TiSiC2 in No. 156, under biaxial strain of +1.5% in the (0001) plane by DFT (PBEsol) → mean atomic volume 12 Å3/atom
CdS (cadmium(II) sulfide) in No. 194, uniaxial strain ε = +2% along [11-20] by DFT (PBEsol) → mean atomic volume 20 Å3/atom; vs experimental value: unstrained CdS (F-43m): volume = 24.81 Å³/atom (diffraction)